How well do first-principles methods describe NiAs-type VTe (P63/mmc)?

Volume: calculated: r²SCAN+rVV10 22.55 Å³/atom; DFT-HSE06 23.23 Å³/atom; r²SCANh 23.39 Å³/atom; HSE06+D3 21.58 Å³/atom; DFT-PBE 21.83 Å³/atom; DFT-r2SCAN 22.95 Å³/atom | lab: 20.61 Å³/atom (diffraction)